Computed values

SCAN gives rhombohedral ordered Al0.5In0.5N (R-3m) a calculated minimum vertical band gap of 2.515 eV. In the lab, Al0.5In0.5N (alloy, wurtzite, P63mc) shows an optical gap of 2.56 eV (film, sputtered on sapphire, degenerate n-type 10^20-10^21 cm-3, Burstein-Moss shifted).
DFT-PBE predicts that a 2D sheet of ZrTiSnSe6 has a calculated minimum vertical band gap of 0.546 eV.
r2SCAN+rVV10 gives orthorhombic boron nitride (BN) (Fmm2) ((010) in-plane biaxial strain of +2.4%) a calculated minimum vertical band gap of 4.987 eV. In the lab, BN (hexagonal (layered), P63/mmc) shows a smallest direct gap of 6.42 eV (film, 300 K, photocurrent excitation spectroscopy).
HSE06@PBE predicts that orthorhombic AlB7N8 (Cmm2) (uniaxially strained by -1% along [100]) has a calculated minimum vertical band gap of 5.468 eV.